Calculated properties

## Ti2GeSi3 [P2/c], +2% biaxial strain in the (001) plane
DFT-PBEsol results
volume: 15 Å³ per atom

## NbRu6Ta [P4/mmm, No. 123], +1.5% [100] uniaxial strain
DFT-PBEsol results
volume: 14 Å³ per atom

## AlZr [P4/mmm, No. 123], -0.8% [001] uniaxial strain
DFT-r2SCAN results
volume: 19 Å³ per atom

## N5Sc4Y [C2/m, No. 12], -2% (001) biaxial strain
PET-OMat-S (machine-learned potential) results
volume: 12 Å³ per atom

## CaCdNi5Zn5 [P3m1, No. 156]
DFT-PBEsol results
volume: 14 Å³ per atom

## HfZrTi4N6 [C2/m], +2.4% uniaxial strain along [001]
SevenNet-0 (machine-learned potential) results
volume: 10 Å³ per atom

## AlBiO6Sc2 [R3, No. 146]
DFT-PBE results
volume: 12 Å³ per atom

## Br4Zr [P2/c, No. 13]
SevenNet-l3i5+D3(BJ) (machine-learned potential) results
volume: 32 Å³ per atom

## Ge3Si3N8 [Pm], -3% uniaxial strain along [001]
DFT-PBEsol results
volume: 11 Å³ per atom

## AsBrZn2 [R3m, No. 160]
MACE-MPA-0 (machine-learned potential) results
volume: 28 Å³ per atom

## orthorhombic LaO4Ta, -1.5% (001) biaxial strain
DFT-PBE results
volume: 14 Å³ per atom
experiment: unstrained LaO4Ta (Cmc21): volume = 13.70 Å³/atom (diffraction)

## antiperovskite Sc3InB [Pm-3m], at 12 GPa
DFT-r2SCAN results
volume: 18 Å³ per atom
experiment: Sc3InB (Pm-3m) at ambient pressure: volume = 18.96 Å³/atom (diffraction)

## rock-salt PbTe [Fm-3m, No. 225]
PET-MAD-S 1.6 (machine-learned potential) results
volume: 35 Å³ per atom
experiment: volume = 33.61 Å³/atom (298 K, diffraction)

## FeCoPt2B4 [Pm], -0.8% biaxial strain in the (100) plane
MACE-MPA-0 (machine-learned potential) results
remark: doubtful: it relaxed to a cell whose proportions differ from the given one's by over 8%
volume: 10 Å³ per atom

## orthorhombic Co2P, -1.2% (100) biaxial strain
DFT-PBEsol results
volume: 10 Å³ per atom
experiment: unstrained Co2P (Pnma): volume = 10.92 Å³/atom (diffraction)

## CdMg4SSe4 [Imm2]
DFT-PBEsol results
volume: 26 Å³ per atom

## AuBi2Mn2Ni [R3m, No. 160]
PET-OMat-S (machine-learned potential) results
volume: 21 Å³ per atom

## Pb2ZrNbO6 [Fm-3m]
DFT-PBE results
volume: 14 Å³ per atom

## Se [Pm-3m, No. 221]
DFT-r2SCAN results
volume: 22 Å³ per atom
experiment: Se (P21/c): volume = 29.25 Å³/atom (150 K, diffraction)

## AgCu7O4 [P2/m, No. 10], +0.75% (010) biaxial strain
PET-OMAD-S (machine-learned potential) results
volume: 13 Å³ per atom

## Al2N3Y [Cmc2_1, No. 36], +2% [010] uniaxial strain
DFT (LDA) results
volume: 12 Å³ per atom

## CuS2Zn [C2/m, No. 12]
DFT-PBEsol results
volume: 16 Å³ per atom

## CoCuSn2 [P-3m1, No. 164]
DFT-PBEsol results
volume: 17 Å³ per atom

## Sr2AlNbO6 [P4/mmm], +1.6% biaxial strain in the (001) plane
CHGNet 0.3.0+D3(BJ) (machine-learned potential) results
volume: 13 Å³ per atom